revTPSS predicts that wurtzite BeSe (space group P63mc) has an average volume per atom of 17 Å3/atom. PET-OMat-S (machine-learned potential) gives ScNi5 (space group P6/mmm) (-0.8% uniaxial strain along [0001]) an average volume per atom of 13 Å3/atom. When unstrained ScNi5 (P6/mmm) is measured, the volume is 12.34 Å³/atom (diffraction). PBE predicts that AsI2Sr2Tl (space group P-6m2) (+1.5% (0001) biaxial strain) has an average volume per atom of 40 Å3/atom. rigid-ion Morse (force field) gives ZnSnO3 (zinc tin trioxide) (space group C2/m) (uniaxial strain ∥ [001]: -3%) an average volume per atom of 12 Å3/atom. PBEsol predicts that Ge3Si (space group P3m1) (+0.75% (0001) biaxial strain) has an average volume per atom of 22 Å3/atom. SevenNet-0 (machine-learned potential) gives AuSn2Sb2 (space group Aea2) (-2% biaxial strain in the (001) plane) an average volume per atom of 27 Å3/atom. PBE+U predicts that Ag6Cr7O14 (space group R-3) has an average volume per atom of 12 Å3/atom. PBE gives Al8Co4NiPt2Ti (space group Imm2) (+2% (001) biaxial strain) an average volume per atom of 13 Å3/atom.